{"formula": "rhombohedral ZrSiC2", "sg": "R3m, no. 160", "case": "(0001) biaxial strain, ε = +4.5%", "xc": "DFT-PBE", "strain component in the direction normal to (0001) [%]": -2.414}
{"formula": "tetragonal BiCa4SbO", "sg": "I4mm, no. 107", "xc": "DFT-PBE", "calculated energy band gap [eV]": 0.83}
{"formula": "cubic perovskite TaSrO3", "sg": "Pm-3m, no. 221", "xc": "DFT-PBE", "volume per atom [Å³/atom]": 13.4}
{"formula": "Hf5ZrN6", "sg": "C2/m", "xc": "DFT-r2SCAN", "formation enthalpy [eV atom⁻¹]": -1.99}
{"formula": "rock-salt CdS", "xc": "CHGNet 0.3.0 (machine-learned potential)", "volume per atom [Å³/atom]": 20.8, "experiment": "CdS (F-43m): volume 24.81 Å³/atom (diffraction)"}
{"formula": "hexagonal SnGe", "sg": "P6_3/mmc, no. 194", "xc": "GFN1-xTB (tight binding)", "remark": "doubtful: it relaxed to a cell whose proportions differ from the given one's by over 8%", "energy difference ΔE with respect to the F222 phase [meV per atom]": -67.41}
{"formula": "cubic V3Si", "xc": "DFT-PBE", "unit cell dimension a [angstrom]": 4.712, "ρ [g/cc]": 5.744, "mean NN distance [angstrom]": 2.425, "shortest center-to-vertex distance in the V coordination polyhedron [angstrom]": 2.356, "d_max from V to its first coordination shell [angstrom]": 2.885, "experiment": "a = 4.725 Å (Cr3Si type, alloy containing 0.29 at.% B), density 5.7 g/cm³ (A15)"}
{"formula": "tetragonal TaNbC2", "sg": "P4/mmm, no. 123", "case": "in the VTaC2 lattice", "xc": "DFT-PBE", "calculated energy band gap [eV]": 0.00}
{"formula": "trigonal Mo2S3Se", "sg": "P3m1, no. 156", "case": "under uniaxial strain of +3.6% in the [1-100] direction", "xc": "GW (G0W0 from PBE)", "calculated energy band gap [eV]": 0.98, "experiment": "Mo2S3Se (alloy, P63/mmc): optical gap 1.79 eV (1 layer, photoluminescence)"}
{"formula": "SnGe3Si2N8", "sg": "Pm", "case": "+1.2% biaxial strain in the (001) plane", "xc": "DFT-PBE", "volume per atom [Å³/atom]": 12.8}
{"formula": "cubic Mo", "sg": "Fm-3m, no. 225", "xc": "SevenNet-l3i5 (machine-learned potential)", "volume per atom [Å³/atom]": 16.1, "experiment": "Mo (Im-3m): volume 15.59 Å³/atom (diffraction)"}
{"formula": "CdNi2Si", "sg": "P63/mmc", "xc": "vdW-DF-cx", "near-Fermi-level density of states (DOS, window half-width ≈ 0.2 eV) [states/eV per atom]": 0.485}
{"formula": "rhombohedral AlScGaInO6", "sg": "R3, no. 146", "xc": "DFT (LDA)", "me* [m₀]": 0.35}
{"formula": "tetragonal Sn2SrCaO6", "sg": "P4/mmm, no. 123", "case": "at 12 GPa", "xc": "DFT (LDA)", "unit cell dimension a [angstrom]": 3.924, "ρ [g/cc]": 6.337, "mean NN distance [angstrom]": 2.120, "average distance from the Sn site to its 6 nearest neighbors [angstrom]": 1.962}
{"formula": "tetragonal CdPbSe2", "sg": "I4/mcm, no. 140", "xc": "DFT-r2SCAN", "me* [m₀]": 0.24}
{"formula": "tetragonal Al6GaBSb8", "sg": "P-42m, no. 111", "xc": "PET-OMAD-S (machine-learned potential)", "volume per atom [Å³/atom]": 27.5}
{"formula": "orthorhombic CdHgSeTe", "sg": "Pmm2, no. 25", "xc": "DFT (LDA)", "formation enthalpy [eV atom⁻¹]": -0.30}
{"formula": "tetragonal YBaAs", "sg": "I4/mmm, no. 139", "case": "(110) biaxial strain, ε = +2%", "xc": "AM05", "calculated energy band gap [eV]": 0.00}
{"formula": "rhombohedral NiCo3Si4", "sg": "R3, no. 146", "case": "under uniaxial strain of -4.5% in the [1-100] direction", "xc": "GFN1-xTB (tight binding)", "volume per atom [Å³/atom]": 11.6}
{"formula": "ScTe", "sg": "P63/mmc", "case": "+2% uniaxial strain along [0001]", "xc": "DFT-PBEsol", "calculated energy band gap [eV]": 0.00}
{"formula": "monoclinic CoMnOS", "sg": "Cm, no. 8", "case": "under uniaxial strain of -1% in the [010] direction", "xc": "DFT-PBE", "unit cell dimension a [angstrom]": 5.966, "cell parameter along the b axis [angstrom]": 3.260, "lattice constant c [angstrom]": 5.636, "ρ [g/cc]": 4.934, "mean NN distance [angstrom]": 2.007, "shortest center-to-vertex distance in the Mn coordination polyhedron [angstrom]": 1.995}
{"formula": "monoclinic Ni2Fe5", "sg": "C2/m, no. 12", "xc": "DFT-PBE", "near-Fermi-level density of states (DOS, window half-width ≈ 0.2 eV) [states/eV per atom]": 1.013, "spin polarisation of the electronic states near the Fermi level [%]": -48.56, "maximum local spin moment [μ_B]": 2.663}
{"formula": "Cs2AgLaCl6", "sg": "Fm-3m", "xc": "PET-OMat-S (machine-learned potential)", "formation enthalpy [eV atom⁻¹]": -2.05}
{"formula": "monoclinic Ni3CoTi4Si4", "sg": "Pm, no. 6", "xc": "optB86b-vdW", "near-Fermi-level density of states (DOS, window half-width ≈ 0.4 eV) [states/eV per atom]": 0.674}